Calculated properties

PET-OMat-S (machine-learned potential) predicts that CoCu2Sn in P4mm has a single-crystal elastic constant C44 of 45.24 GPa and an isotropic Poisson ratio (VRH) of 0.373. DFT-r2SCAN gives Rb₂MnI₆O₁₈ in R3̄, #148 a highest spin moment of any atom of 2.880 μ_B. DFT-r2SCAN gives PbZrO₃ (lead zirconate) in Amm2, #38 (+2% uniaxial strain along [010], other dimensions held) an average nearest-neighbor distance ⟨dNN⟩ of 2.106 Å, a shortest bond length from Pb to its first coordination sphere of 2.342 Å and a longest Pb–neighbour distance in the first coordination sphere of 2.663 Å. revPBE predicts that VFeC (vanadium iron carbide) in P3m1, #156 (-0.8% uniaxial strain along [0001]) has a volume per atom of 10 A^3/atom. DFT-PBEsol gives Y2F3Cl3 in P-6m2 (remark: doubtful) an average nearest-neighbor distance ⟨dNN⟩ of 2.535 Å, a cell parameter along the c axis of 7.873 Å and an average Y-site bond length (5 nearest neighbors) of 2.542 Å. DFT-PBEsol gives cubic LaAlO3 in Pm-3m (+0.8% biaxial strain in the (001) plane) (remark: without LO-TO splitting) a highest phonon wavenumber at q = 0 (without LO–TO splitting) of 697 cm⁻¹. DFT-r2SCAN gives PbPd₂O₃ (lead palladium oxide) in Cmmm, #65 a cell parameter a of 4.058 Å, a b-axis lattice constant of 12.40 Å, a cell parameter along the c axis of 3.523 Å, a density of 8.768 g/cc and an average nearest-neighbor distance ⟨dNN⟩ of 2.136 Å. EAM (force field) predicts that hcp Ru in P63/mmc (-3% biaxial strain in the (10-10) plane) has a volume per atom of 13 A^3/atom. In the lab, unstrained Ru (P63/mmc) shows a volume of 13.57 Å³/atom (diffraction).